MACE-MPA-0 (machine-learned potential) run on Ti₄In₂CO in P3̄m1, no. 164 finished: GH = 64.26 GPa, Young's modulus (Voigt–Reuss–Hill average) = 166.8 GPa, C11 = 212.2 GPa, C12 = 90.10 GPa, C13 = 95.54 GPa, C33 = 254.0 GPa
PBE+U run on KMnTa₂O₇ in Pmc2₁, no. 26 finished: volume = 13.7 Å³ per atom
GW (G0W0 from PBE) run on boron phosphide in F4̄3m, no. 216, on the lattice of BAs finished: calculated lowest direct bandgap = 4.085 eV; vs experiment: BP (F-43m): smallest direct gap = 4.25 eV (film, photo- and electroreflectance)
PBE+D3(BJ) run on PdTa₂S₂Se₄ in C2/m, no. 12, +2% biaxial strain in the (010) plane, other dimensions held finished: mean nearest-neighbour distance = 2.479 angstrom, minimum first-shell distance around Ta = 2.482 angstrom, longest center-to-vertex distance in the Ta coordination polyhedron = 2.764 angstrom